Simulation summary

| compound | symmetry | case | functional | result | lab value |
|---|---|---|---|---|---|
| Ga2BN3 | Imm2 | - | HSE06 hybrid DFT | calculated E_g (direct) 4.099 eV | - |
| NpSi2 | C2/c | neutral Np vacancy, 24-atom cell, Si-rich | DFT (PBEsol) | energy of formation 2.4 eV | - |
| Rb2CaZn2Se4 | C2/m | - | HSE06 hybrid DFT | shortest interatomic distance 2.404 Å | - |
| AgInP2Se6 | P-31c | - | HSE06+D3 | lattice parameter a 6.500 Å; c-axis length 13.69 Å; ρ 5.029 g cm⁻³; avg. NN distance r_NN 2.313 Å; average interlayer distance d 6.844 Å | a = 6.483, c = 13.33 Å (powder, X-ray diffraction) |
| VGa2Al8 | P-1 | (001) surface, 13.9 Å film | DFT (PBEsol) | calculated band gap E_g 0.0 eV | - |
| LaPdGa2Ge | C2 | - | PBEsol+DMFT | calculated band gap E_g 0.0 eV | - |
| ZrAgAl | Cmcm | (110) surface, 9.1 Å thick layer | DFT (PBEsol) | DOS within ~0.2 eV of E_F 0.776 states/eV per atom | - |
| TaRhNi4 | F-43m | - | DFT (PBEsol) | V/N 12 A^3/atom | - |